DFT results

Crystal, Symmetry, Case, Theory, Remark, Result, expt.
alpha-WO3, P4/nmm, -, PET-OMat-S (machine-learned potential), doubtful; without LO-TO splitting, highest phonon wavenumber at q = 0 (without LO–TO splitting) 983 cm^-1, -
Li2NbAsO6, R3, -, WC, -, electron effective mass 1.10 mₑ, -
HfTa2NbN4, P3m1, P3m1 atomic arrangement with 10% mixed pairs, MACE-MPA-0 (machine-learned potential), -, formation energy from the elements -1.27 eV per atom, -
InAlPAs, Pmm2, -, GW (G0W0@PBE), -, calculated minimum direct band gap 1.764 eV, -
LaY, P-6m2, at a pressure of 8 GPa, LDA, -, lowest q = 0 optical phonon frequency ν_opt (minus sign if imaginary) 43.69 cm^-1, -
Lu2AgTl, Fm-3m, at 3 GPa, optB88-vdW, -, density of states N(E) averaged over approximately EF ± 0.2 eV 0.737 states/eV per atom; Fermi-surface average of vF 2.724 10⁵ m/s, -
wurtzite LiI, -, -, PBE+D3, -, hole conductivity effective mass (directional harmonic mean) 0.920 mₑ, -
VInAs, C2, -, MACE-MPA-0 (machine-learned potential), doubtful: it relaxed to a cell whose proportions differ from the given one's by over 8%, V/N 18.9 Å^3/atom, -
Mg6O5S, P2/m, -2.25% uniaxial deformation along [010], PBEsol, -, distance from Mg to its farthest first-shell neighbor 2.367 Å; mean transverse normal strain 0.566 %, -
K2PdC2, P-3m1, -, PET-OMAD-S (machine-learned potential), -, V/N 23.4 Å^3/atom, -
Al3PAs2, P3m1, -, MACE-MPA-0 (machine-learned potential), -, formation energy from the elements -0.53 eV per atom, -
Sc2InGa2N5, R-3m, -, LAK, -, calculated minimum direct band gap 2.139 eV, -
Fe4CoNi3, P4mm, "+2.4% (100) biaxial strain, out-of-plane dimension fixed", revPBE, -, density of states N(E) averaged over approximately EF ± 0.2 eV 0.990 states/eV per atom; spin polarization near the Fermi level -60.11 %; largest single-site spin moment (m_max) 2.631 μ_B, -
K2NiF4-type Rb2MnF4, -, "+1.5% (001) biaxial strain, out-of-plane dimension fixed", PBEsol, -, magnetic moment per atom 0.00 Bohr magnetons per atom, -
In2Au2SbAs2P, Pmm2, -, TPSS, -, calculated Eg 0.00 eV, -
V4C, Pm-3m, -, PBE, -, density of states N(E) averaged over approximately EF ± 0.2 eV 1.274 states/eV per atom, -
HfFe2, Fd-3m, nonmagnetic calculation, PBE, -, density of states N(E) averaged over approximately EF ± 0.2 eV 1.640 states/eV per atom, -
TaNbN2, P-6m2, at a pressure of 6 GPa, PBEsol, -, electronic density of states at the Fermi level N(EF) 0.182 states/eV per atom; Fermi-surface average of vF 4.786 10⁵ m/s, -
TaTiC2, P6_3mc, at a pressure of 5 GPa, PET-OMAD-S (machine-learned potential), -, V/N 12.2 Å^3/atom, -
HfZr3O8, P-4m2, +2.4% uniaxial deformation along [110], PET-OMat-S (machine-learned potential), -, V/N 11.6 Å^3/atom, -
Co2PdNi, P2_1/m, -, PBEsol, -, formation energy from the elements 0.07 eV per atom, -
zinc-blende HgSe, -, -, LDA, without LO-TO splitting, highest phonon wavenumber at q = 0 (without LO–TO splitting) 137 cm^-1, "highest zone-centre phonon 133 cm⁻¹ (90 K, Raman scattering)"
K2SrSnBr6, P4/m, at 4 GPa, GLLB-SC, -, calculated minimum direct band gap 2.382 eV, -
La2O3, P6/mmm, (0001) plane strained biaxially by +2%, r²SCAN, -, elastic strain energy 9.071 meV atom⁻¹; direction-averaged in-plane stress σip (positive for tension) 3.367 GPa, -
B20 RuGe, P213, +1.5% biaxial strain in the (001) plane, PET-OMat-S (machine-learned potential), -, elastic strain energy 4.047 meV atom⁻¹; direction-averaged in-plane stress σip (positive for tension) 2.956 GPa, -
6H-SiC, P6_3mc, -, PW91, -, calculated minimum direct band gap 3.160 eV, "SiC (cubic, F-43m): smallest direct gap 6.0 eV (300 K)"
BiSb5Te6, P3m1, +1% uniaxial deformation along [11-20], PBE+D3(BJ), -, calculated Eg 0.00 eV, -
Mn6IrPd, P-6m2, -, PBEsol, -, formation energy from the elements -0.12 eV per atom, -
HgZn5Te6, Cm, (100) plane strained biaxially by -1%, HSE06@PBE, -, calculated minimum direct band gap 1.673 eV, -
Mn4C2AsCl, P-6m2, -, SevenNet-0 (machine-learned potential), -, V/N 11.2 Å^3/atom, -
MgCd4S3Se2, Cm, -, LDA, -, V/N 19.7 Å^3/atom, -
AgYO2, P6_3/mmc, (11-20) plane strained biaxially by -0.5%, PBEsol, -, V/N 16.0 Å^3/atom, -